alpha-Bi2O3 [P21/c] | DFT (r2SCAN) | cell volume per atom 16.6 Å3/atom [expt.: volume = 16.47 Å³/atom (diffraction)]
PtSe2, sheet, +1.5% equibiaxial in-plane strain | PBE+SOC | electron affinity χ 4.41 eV
Ru2Co2Cu3Al7 [P4mm], +2.4% biaxial strain in the (001) plane | DFT (PBE) | cell volume per atom 13.2 Å3/atom
2H-CuInO2 [P6_3/mmc], under uniaxial strain of +1% in the [0001] direction | DFT (PBEsol) | lattice parameter along the a axis 3.297 Å | cell length c 11.65 Å | crystal density 6.370 g cm⁻³ | ⟨dNN⟩ 1.923 Å | minimum first-shell coordination distance d_min of O 1.834 Å | maximum distance from O to its first-shell neighbors 1.834 Å
TiMoTe4 [P-6m2] | rev-vdW-DF2 | enthalpy of formation -0.42 eV/atom
Ru2TaTi [P4/mmm] | DFT (r2SCAN) | cell volume per atom 15.1 Å3/atom
orthorhombic KNbO3, input structure: Amm2 (No. 38) | MACE-MPA-0 (machine-learned potential) | enthalpy of formation -2.60 eV/atom [expt.: formation enthalpy = -1336 kJ/mol (orthorhombic perovskite, powder, 298 K, oxide melt solution calorimetry with thermochemical cycle)]
AgF6MnSr [C2/c] | PBE+U | largest local magnetic moment (spin contribution) 3.850 μB
C5Si3Ti2 [P3m1] | HSE03 | calculated band gap Eg 1.55 eV
elpasolite AgCl6Cs2In, under uniaxial strain of +1% in the [111] direction | DFT (PBEsol) (remark: without LO-TO splitting) | maximum zone-center phonon frequency (no LO-TO splitting) 275 1/cm [expt.: unstrained AgCl6Cs2In (Fm-3m): highest zone-centre phonon = 298 cm⁻¹ (powder, Raman spectroscopy)]
Cd3PbSe4 [Amm2] | AM05 | enthalpy of formation -0.48 eV/atom
NiAs-type ScTe | PW91 | N(E) within ~0.2 eV of EF 0.839 states/eV per atom | average Fermi velocity 2.887 10⁵ m/s
zinc-blende GaAs [F-43m], +4.5% uniaxial strain along [110], other dimensions held | GFN1-xTB (tight binding) (remark: without LO-TO splitting) | maximum zone-center phonon frequency (no LO-TO splitting) 206 1/cm [expt.: unstrained GaAs (F-43m): highest zone-centre phonon = 268.2 cm⁻¹ (far-infrared ellipsometry)]
Ti2W2AlC3 [P3m1], +2% uniaxial strain along [0001], other dimensions held | PET-OMAD-S (machine-learned potential) | ΔE vs. the undeformed cell 4.794 meV/atom | uniaxial stress (tension positive) 6.451 GPa
AsNb [I4_1md], -1% (001) biaxial strain | PET-OMAD-S (machine-learned potential) | cell volume per atom 17.1 Å3/atom [expt.: unstrained AsNb (I41md): volume = 17.39 Å³/atom (diffraction)]
Mo2SeTe3 [Imm2] | rev-vdW-DF2 | enthalpy of formation -0.35 eV/atom